{"compound": "Ti5Be2B4", "space_group": "#44", "method": "r2SCAN", "G-modulus [GPa]": 156, "Young modulus [GPa]": 360}
{"compound": "indium vanadate (InVO4)", "space_group": "#63", "system": "temperature: 800", "method": "PET-MAD corrected by r²SCAN", "maximum minus minimum axial CTE (300–800 K, MD with a DFT-corrected MLIP) [ppm/°C]": 6.4}
{"compound": "delafossite CuTaN2", "space_group": "R-3m", "method": "PBE", "formation energy [eV per atom]": -0.5}
{"compound": "orthorhombic Cu2MnGeS4", "method": "r2SCAN", "maximum local magnetic moment [Bohr magnetons]": 4.16, "μ_0M_s [T]": 0.00, "observed": "ordered moment 4.3 μB (for Mn, neutron diffraction)"}
{"compound": "La2Pd2Cd", "space_group": "#127", "method": "PBE", "calculated band gap Eg [eV]": 0.0}
{"compound": "orthorhombic magnesium germanium nitride", "space_group": "#33", "method": "r2SCAN", "bulk modulus K [GPa]": 162}
{"compound": "AgAuSe3", "space_group": "P21/m", "method": "r²SCAN+rVV10", "net magnetic moment μ [μB/atom]": 0.0}
{"compound": "tantalum borate (TaBO4)", "space_group": "#141", "method": "r²SCAN, quasi-harmonic to first order", "αV/3 at room temperature (r2SCAN) [ppm/°C]": 3.1, "mean linear CTE (300–1000 K, r2SCAN) [ppm/°C]": 4.6, "thermodynamic Gruneisen parameter γth at room temperature from the r2SCAN meta-GGA": 0.95}
{"compound": "LiCu2VSe4", "space_group": "#28", "method": "r²SCAN+rVV10", "net magnetic moment μ [μB/atom]": 0.0}
{"compound": "CaRh3Si2", "space_group": "#74", "method": "r2SCAN", "average volume per atom [Å3/atom]": 16}
{"compound": "CsVCl2F", "space_group": "#12", "method": "r²SCAN+rVV10", "net magnetic moment μ [μB/atom]": 0.0}
{"compound": "HfNb2C3", "space_group": "#164", "method": "r2SCAN", "average volume per atom [Å3/atom]": 12}
{"compound": "YIrSi", "space_group": "Pnma", "method": "r2SCAN", "bulk modulus K [GPa]": 152}
{"compound": "KCuF4", "space_group": "#189", "method": "r2SCAN", "calculated Eg^dir [eV]": 1.38}
{"compound": "Ra2AcBiO6", "space_group": "#87", "method": "r²SCANh", "calculated Eg^dir [eV]": 3.80, "crystallographic density Dx [g/cm³]": 9.03, "formation energy ΔEcp relative to the most competing phases [meV per atom]": -76}
{"compound": "NaSrAuGe", "space_group": "#40", "method": "PBE", "crystallographic density Dx [g/cm³]": 6.09, "formation energy ΔEcp relative to the most competing phases [meV per atom]": 34, "cohesive energy Ec [eV per atom]": 2.86, "DOS at the Fermi level [per eV per atom]": 0.05}